First-principles data

DFT-r2SCAN run on Sr2AuCu [P21/m], Hf substituting for Sr (next to 3 Au and 4 Cu), 1 in 16 finished: lattice constant a = 6.107 Å, lattice constant b = 4.521 Å, lattice constant c = 8.642 Å, mean distance from the doped site to its 7 nearest neighbours = 2.919 Å, change in volume per atom = -3.271 %
DFT-r2SCAN run on Cs4O5At [I4], N substituting for O (site 2 of 2), 1 in 15 finished: lattice constant c = 6.231 Å, mean distance from the doped site to its nearest neighbour = 1.976 Å, change in volume per atom = 0.817 %
DFT-r2SCAN run on SrNbO3 [R-3c], (11-20) surface, 5.7 Å film finished: work function = 2.8 eV
r2SCAN+D3(BJ) run on Sb8Te3 [C2/m], N_{i}^0 center, 33-atom cell, Sb-rich growth conditions finished: formation energy = 2.4 eV
DFT-PBEsol run on CaLaPd4Ga2 [P-6m2], (11-20) surface, 8.7 Å film finished: density of states within about 0.2 eV of the Fermi level = 0.561 states/eV per atom
DFT-PBEsol run on GeI2Sr4Te [P2/m], Te_{Sr}^0 center (next to 2 Ge, 3 I and 1 Te), supercell of 32 atoms finished: calculated widest gap near the Fermi level = 0.328 eV, calculated gap between filled and empty levels = 0.328 eV
DFT-r2SCAN run on In3Pd2Sr2 [C2/m] finished: lattice constant a = 11.20 Å, lattice constant b = 4.481 Å, lattice constant c = 7.929 Å, density = 6.883 g/cm³, mean distance to the nearest neighbour = 2.866 Å, β of the conventional cell = 117.4 °
r2SCAN+D4 run on BiLuO6Sr2 [P21/c] finished: calculated smallest direct gap = 2.745 eV
DFT-PBEsol run on Ir3MoO8 [R-3], V_{O}^0 center (next to 2 Ir and 1 Mo), supercell of 24 atoms finished: density of states within about 0.4 eV of the Fermi level = 0.409 states/eV per atom
HISS run on Ga2SiS [I-42d], (110) surface, 5.9 Å film finished: calculated band gap = 1.0 eV
PET-OMat-S (machine-learned potential) run on MnP-type NiSi [Pnma] finished: volume = 12 Å³ per atom; vs expt.: volume = 12.09 Å³/atom (diffraction)
DFT (LDA) run on Cu3GeLa2 [Fmmm], V_{La}^0 center (next to 8 Cu and 4 Ge), supercell of 36 atoms finished: density of states within about 0.4 eV of the Fermi level = 0.671 states/eV per atom
DFT-HSE06 run on GeO8TiZr2(010) slab [Imm2], 9.9 Å thin film finished: ionization energy = 8.2 eV
MACE-MPA-0 (machine-learned potential) run on Y5Pd4In [P4/mmm] finished: shear modulus (Hill average) = 29.59 GPa, Young's modulus (Hill average) = 78.23 GPa, elastic constant C11 = 113.4 GPa, elastic constant C12 = 50.68 GPa, elastic constant C13 = 56.33 GPa, elastic constant C33 = 104.8 GPa
mBEEF run on InPtV6 [Pm-3], Pt_{In}^0 center, 32-atom simulation cell, with respect to the elemental phases (remark: doubtful: it includes the strain energy of another functional's geometry) finished: formation energy = -2.6 eV
DFT-HSE06 run on MnP-type SV(010) slab, 9.5 Å thin film (remark: doubtful: it includes the strain energy of another functional's geometry) finished: surface energy = 1.2 J/m²
DFT-r2SCAN run on GaNTi6 [R-3] finished: volume = 15 Å³ per atom
vdW-DF2 run on AgBaCrTe3 [P21/m] finished: largest spin moment on one atom = 2.938 μB
DFT-HSE06 run on Ir2ZnZr(110) slab [Fm-3m], 6.6 Å thin film (remark: doubtful: it includes the strain energy of another functional's geometry) finished: surface energy = 2.3 J/m²
DFT-r2SCAN run on Nb6RhAu [Pm-3] finished: density of states within about 0.4 eV of the Fermi level = 0.964 states/eV per atom
DFT (LDA) run on Fe2SiZr [Fm-3m], Bi_{Si} center, sublattice concentration 1/8 finished: calculated gap between filled and empty levels = 0.000 eV
r2SCAN+D3(BJ) run on VPtS2Se2 [C2/m], sheet, 2 layers finished: work function = 5.7 eV
DFT-r2SCAN run on half-Heusler HfRuSb(110) slab, 13.2 Å thin film finished: mean distance to the nearest neighbour = 2.634 Å, distance between the film's outermost nuclei = 11.17 Å, shortest distance between two atoms = 2.520 Å
OFR2 run on Cu2NiO4Sn [P2/m] finished: largest spin moment on one atom = 1.559 μB